Calculated properties

[PBEsol] monoclinic Mn-Fe-Pt-Pd compound MnFe2PtPd2 in P2/m, #10 (remark: not the ground state): DOS near E_F (about ±0.2 eV) = 0.664 states/eV per atom, spin polarization near E_F = -41.84 %, largest atomic spin magnetic moment = 3.552 μB
[r2SCAN+rVV10] IrCo6Pt in P-6m2: DOS near E_F (about ±0.2 eV) = 0.748 states/eV per atom, spin polarization near E_F = -56.44 %, largest atomic spin magnetic moment = 2.009 μB, orbital magnetic moment of the most magnetic element = 0.068 μB
[WC] tetragonal Pd-Ni-Al compound Pd2Ni2Al in I4/mmm, #139: DOS near E_F (about ±0.2 eV) = 0.932 states/eV per atom, spin polarization near E_F = -56.09 %, largest atomic spin magnetic moment = 0.578 μB
[r²SCAN] trigonal Ti3TaMg2C2 (titanium tantalum magnesium carbide) in P3m1, #156: DOS near E_F (about ±0.2 eV) = 0.696 states/eV per atom, Voigt–Reuss–Hill shear modulus = 66.15 GPa, aggregate Young's modulus Y (VRH) = 165.3 GPa, elastic tensor component C11 = 242.5 GPa, elastic tensor component C12 = 42.11 GPa, elastic tensor component C13 = 57.98 GPa
[PBEsol+D3(BJ)+SOC] trigonal ordered Sr0.5Ca0.5AuGa in P-3m1, #164, -3% [0001] uniaxial strain (remark: doubtful: the k-mesh, or the interpolation on it, may be too coarse): DOS near E_F (about ±0.2 eV) = 0.547 states/eV per atom
[r2SCAN+rVV10] V3Co in Pm-3n, -2% uniaxial strain along [001]: DOS near E_F (about ±0.2 eV) = 0.642 states/eV per atom, strain energy per atom = 6.396 meV/atom, stress along the uniaxial loading direction (positive for tension) = -8.360 GPa
[r²SCAN] tetragonal Pt-Pd-Ni compound PtPd3Ni4 in I4/mmm, #139, +3% biaxial strain parallel to (001): DOS near E_F (about ±0.2 eV) = 1.151 states/eV per atom, spin polarization near E_F = -77.06 %, largest atomic spin magnetic moment = 0.898 μB
[PBEsol] trigonal Co3Pd2Ge3 (cobalt palladium germanide) in P3m1, #156, lattice fixed to that of Co3Pd2Ni3: DOS near E_F (about ±0.2 eV) = 0.884 states/eV per atom, spin polarization near E_F = -20.42 %, largest atomic spin magnetic moment = 1.205 μB
[r2SCAN+D4] HgF in F-43m: DOS near E_F (about ±0.2 eV) = 0.388 states/eV per atom, average electron speed at the Fermi level = 6.276 10⁵ m/s
[LDA] WMoNi2 in P4/mmm: DOS near E_F (about ±0.2 eV) = 1.020 states/eV per atom
[r²SCAN] γ′-tetracobalt nitride: DOS near E_F (about ±0.2 eV) = 0.998 states/eV per atom, spin polarization near E_F = -80.43 %, largest atomic spin magnetic moment = 2.087 μB; vs experimental value: Co4N (Pm-3m): ordered moment = 1.48 μB (film, for Co, 300 K, XMCD)
[r²SCAN] monoclinic Sc-Cr compound ScCr5 in C2/m, #12, lattice fixed to that of ScMo5 (remark: doubtful): DOS near E_F (about ±0.2 eV) = 0.943 states/eV per atom, spin polarization near E_F = 13.27 %, Voigt–Reuss–Hill shear modulus = 35.50 GPa, aggregate Young's modulus Y (VRH) = 87.64 GPa, largest atomic spin magnetic moment = 3.420 μB, Poisson's ratio (Hill) = 0.234